Computed values

EAM (force field) predicts that Ta2WMo6 in C2/m has a volume per atom of 16 Å³/atom. PBEsol gives In3Se2 in R-3m, rhombohedral a volume per atom of 26 Å³/atom. HISS predicts that TiAg2Al in P4/mmm, tetragonal has a volume per atom of 17 Å³/atom. PET-OMat-S (machine-learned potential) predicts that La3Cu4Ga4 in I-43m, cubic has a volume per atom of 20 Å³/atom. HSE06 gives BaGeBr6 in Fm-3m, cubic a volume per atom of 45 Å³/atom. GFN1-xTB (tight binding) gives Ti3SnO8 in P2, monoclinic (under uniaxial strain of -0.75% in the [100] direction) a volume per atom of 9 Å³/atom. PET-OMat-S (machine-learned potential) gives Co3Pd2Ni in Imma (remark: doubtful: it relaxed to a cell whose proportions differ from the given one's by over 8%) a volume per atom of 13 Å³/atom. r2SCAN gives PdNi2InSb in P3m1, trigonal (+3% isotropic strain within the (0001) plane) a volume per atom of 17 Å³/atom. r2SCAN predicts that LaSc3Co4Ge2Si2 in I4mm, tetragonal (-2% isotropic strain within the (001) plane) has a volume per atom of 17 Å³/atom. PET-OMAD-S (machine-learned potential) predicts that B2Al5As4Bi3 in R3m (at 1 GPa) has a volume per atom of 23 Å³/atom. r2SCAN gives K4LiCuAsSb in Cm a volume per atom of 31 Å³/atom. PBEsol gives CaIr2In2 in P21/m a volume per atom of 22 Å³/atom. PBEsol gives Cr2Zn2CoNi in Amm2, orthorhombic a volume per atom of 11 Å³/atom. PBEsol predicts that PbZrN2 in R-3m, rhombohedral has a volume per atom of 15 Å³/atom. PET-OMat-S (machine-learned potential) gives Ti4O5 in I4/m, tetragonal (+1% isotropic strain within the (100) plane) a volume per atom of 10 Å³/atom. r2SCAN+D3(BJ) gives C5H4N2O3S2 in P-1, triclinic (at 0.5 GPa) a volume per atom of 11 Å³/atom. Measurements on C5H4N2O3S2 (P-1) at ambient pressure find a volume of 11.38 Å³/atom (293 K, diffraction). PBEsol gives BaMn4O7 in P63/m, hexagonal (remark: not the ground state) a volume per atom of 13 Å³/atom. PBEsol gives AgGaClBr3 in P1, triclinic a volume per atom of 31 Å³/atom. PBEsol gives PbTe2 in I4/mcm a volume per atom of 32 Å³/atom. MACE-MPA-0 (machine-learned potential) predicts that AuSbO2 in R-3m, rhombohedral has a volume per atom of 18 Å³/atom. TM gives LiTaPt2 in P4/mmm, tetragonal a volume per atom of 14 Å³/atom. SevenNet-0 (machine-learned potential) gives PtAuF4 in C2/m, monoclinic a volume per atom of 17 Å³/atom. r2SCAN+SOC gives BaPt3Cu2 in P6/mmm, hexagonal a volume per atom of 18 Å³/atom. LDA predicts that TaCrIr6 in P4/mmm, tetragonal has a volume per atom of 14 Å³/atom. SevenNet-0 (machine-learned potential) predicts that TaW4MoAs6 in P3m1, trigonal (under uniaxial strain of -0.8% in the [0001] direction) has a volume per atom of 18 Å³/atom. rigid-ion Morse (force field) predicts that Ca2ZrTiO6 in P4/mmm, tetragonal has a volume per atom of 13 Å³/atom. r2SCAN predicts that Pt3Ni4 in C2/m, monoclinic has a volume per atom of 13 Å³/atom. r2SCAN gives Mg2Pb3S3Se2 in Imm2, orthorhombic (at 2 GPa) a volume per atom of 24 Å³/atom. MACE-MPA-0 (machine-learned potential) predicts that VRu3 in I4/mmm, tetragonal has a volume per atom of 14 Å³/atom. r2SCAN+D3(BJ) gives Kr in Fm-3m (at 2 GPa) a volume per atom of 36 Å³/atom. MACE-MPA-0 (machine-learned potential) gives RhNi3Cu4 in I4/mmm (at 20 GPa) a volume per atom of 11 Å³/atom. PBEsol gives GaAlBAs2P in P21, monoclinic (remark: doubtful: it relaxed to a cell whose proportions differ from the given one's by over 8%) a volume per atom of 19 Å³/atom.